DFT results

PBE+D3(BJ) run on RuOCl2 [Immm], sheet, 1 layer finished: formation energy per atom = -0.8 eV per atom
DFT (PBEsol) run on GaAlO3 [R3c] finished: Hill shear modulus = 123.0 GPa, Hill Young's modulus EH = 313.1 GPa, elastic stiffness c11 = 427.1 GPa, elastic stiffness c12 = 168.3 GPa, elastic stiffness c13 = 123.1 GPa, elastic stiffness c33 = 391.9 GPa
DFT (PBEsol) run on Ti4PdPt3Sn4 [P-43m] finished: volume per atom = 19 A^3/atom
DFT (PBE) run on Li3Ag3Sn2 [Pmmm], zinc at the silver position (ZnAg) (site 1 of 3), doped with 8.33% zinc finished: electronic DOS in a window of about ±0.4 eV centered on the Fermi energy = 0.307 states/eV per atom
LAK run on Pb4Sn2Se4TeS [Amm2] (remark: doubtful: the gap is so narrow that the bands may be inverted) finished: directional harmonic mean hole mass ⟨1/mh*⟩⁻¹ = 0.116 m₀
DFT (PBEsol) run on BeZnS2 [P3m1], arsenic at the sulfur position (AsS) (next to 3 Be and 1 Zn), -3% biaxial strain in the (0001) plane, 1/18 doping (remark: doubtful: it includes the strain energy of another functional's geometry) finished: substitutional energy = 3.0 eV
DFT (PBEsol) run on TaNbN [P4/nmm], sulfur at the nitrogen position (SN), substituted fraction x = 1/8 finished: substitutional energy = 2.2 eV
DFT (PBEsol) run on GaAlN2 [R3m] finished: average high-frequency dielectric constant = 5.226, isotropically averaged refractive index n(λ → ∞) = 2.286, ne − no = -0.002; vs experiment: Al0.5Ga0.5N (alloy, P63mc): electronic permittivity 4.4 (film, in the basal plane, infrared ellipsometry)
DFT (PBEsol) run on (100)-oriented zirconium(IV) oxide surface [Pca21], slab thickness = 7.9 Å (remark: doubtful: the cells may differ in a second way, such as a distortion that only some of them made, so their differences needn't come from the stated change) finished: E_surf = 1.4 J/m^2; vs experiment: ZrO2 (amorphous): mean surface energy 0.7 J/m² (surface enthalpy, derived from experimental data)
HSE06 hybrid DFT run on (11-20)-oriented GaAlNP surface [P3m1], slab thickness = 7.0 Å finished: calculated band gap = 2.0 eV
PBEsol+D3 run on GaAl2N3 [Cm], lead at the aluminum position (PbAl) (site 4 of 4), substituted fraction x = 1/12 finished: net μ_spin per cell = 0.926 Bohr magnetons, highest spin magnetic moment among all atomic sites = 0.201 Bohr magnetons
PBE+D3(BJ) run on copper, (110) thin film, thickness ≈ 11 Å, Sb substituted for the outermost Cu finished: work function = 4.0 eV
DFT (PBE) run on zinc-blende InP [F-43m] finished: Hill shear modulus = 31.43 GPa, Hill Young's modulus EH = 80.21 GPa, elastic stiffness c11 = 87.13 GPa, elastic stiffness c12 = 45.97 GPa, elastic stiffness c44 = 41.75 GPa, Voigt-Reuss-Hill Poisson ratio ν_VRH = 0.276; vs experiment: shear modulus 34 GPa, Young's modulus 86 GPa, C11 102.2 GPa (zinc blende, 300 K), C12 57.6 GPa (single crystal, 298 K), C44 46 GPa (single crystal, 298 K), Poisson's ratio 0.369 (zincblende, 300 K, stress and strain within {111} plane; derived from measured elastic constants, ultrasonic wave velocity)
AM05 run on MoNiSi [F-43m] finished: net spin moment = 0.5 μ_B/atom
DFT-LDA run on InVO4 [Cmcm] finished: ρ_calc = 4.899 g/cc, mean nearest-neighbour (NN) spacing = 1.755 Å, unit-cell parameter a = 5.673 Å, b-axis lattice constant = 8.387 Å, c-axis length = 6.546 Å, average distance from In to its 6 nearest neighbors = 2.136 Å; vs experiment: a = 5.733, b = 8.501, c = 6.559 Å (powder XRD, on the paper's own axes); InVO4 (phase not stated): density 4.61 g/cm³ (crystalline phase)
DFT (PBEsol) run on InGaN2 [P3m1], neutral In vacancy (site 2 of 3), 36-atom cell finished: avg. 1NN radial relaxation around the defect (+ outward, − inward) = 0.075 Å, maximum host-atom displacement = 0.189 Å
PBE+D3 run on MgZnSiGeO6 [R3] finished: electron effective mass m* = 0.32 m₀
DFT (PBE) run on (010)-oriented Ca4CTeI2 surface [C2/m], slab thickness = 10.4 Å finished: mean nearest-neighbour (NN) spacing = 2.693 Å, geometric slab thickness excluding atomic radii = 8.838 Å, shortest nearest-neighbor distance = 2.196 Å
BLYP+D3(BJ) run on (010)-oriented SrCaH4 surface [Pmc21], slab thickness = 13.9 Å finished: electron affinity = 0.4 eV
DFT (PBEsol) run on chalcopyrite GaAlP2, silicon at the aluminum position (SiAl), substituted fraction x = 1/8 (remark: doubtful) finished: net μ_spin per cell = 0.168 Bohr magnetons, highest spin magnetic moment among all atomic sites = 0.012 Bohr magnetons
HSE06 hybrid DFT run on Hf3TiSe8, free-standing 2D crystal finished: E_vac − E_VBM = 5.9 eV
HSE06 hybrid DFT run on orthorhombic GeS [Pnma], sheet, 1 layer finished: electron affinity = 3.0 eV; vs experiment: GeS (Pnma): electron affinity 4.11 eV (photoemission ionisation energy minus band gap)
WC run on (001)-oriented titanium surface [Fm-3m], slab thickness = 10.3 Å (remark: doubtful: it includes the strain energy of another functional's geometry) finished: E_surf = 1.8 J/m^2; vs experiment: Ti (phase not stated): mean surface energy 1.7 J/m² (high temperature, printed temperature unit doubtful)
DFT (PBEsol) run on Li2Ga2AlGe [P1], cadmium at the gallium position (CdGa) (site 3 of 4), substituted fraction x = 1/8 finished: unit-cell parameter a = 4.254 Å, b-axis lattice constant = 7.456 Å, c-axis length = 7.960 Å, average of the 7 shortest interatomic distances from the doping site = 2.748 Å, relative change in mean atomic volume = 1.545 %